First-principles data

rev-vdW-DF2 gives beta-SnSe (-2% uniaxial strain along [100]) a unit-cell parameter a of 4.180 Å, a lattice parameter b of 11.77 Å, a unit-cell edge length c of 4.322 Å, a density of 6.176 g cm⁻³, a mean nearest-neighbour (NN) spacing of 2.747 Å and a shortest Se nearest-neighbour distance of 2.747 Å. Experimentally, unstrained SnSe (orthorhombic, Pnma) has a density of 6.18 g/cm³.
PBE+D3(BJ) predicts that Li2GeTeO6 [R3, No. 146] (-0.5% biaxial strain in the (11-20) plane) has a calculated direct gap Eg,dir of 1.843 eV. Experiment gives unstrained Li2GeTeO6 (R3) a band gap of 4.65 eV (powder, diffuse reflectance).
PBEsol predicts that NbVO4 [P-421m, No. 113] has an electronic DOS in a window of about ±0.4 eV centered on the Fermi energy of 0.381 states/eV per atom, a spin polarization near the Fermi level of 74.77 % and a largest on-site spin moment of 1.613 μ_B.
r2SCAN predicts that CsCl-type IrZr has a density of 13.13 g cm⁻³, a mean nearest-neighbour (NN) spacing of 2.855 Å, a unit-cell parameter a of 3.297 Å and a mean bond length between the Zr site and its 8 nearest neighbours of 2.855 Å. In experiments on it, a = 3.318 Å (B2).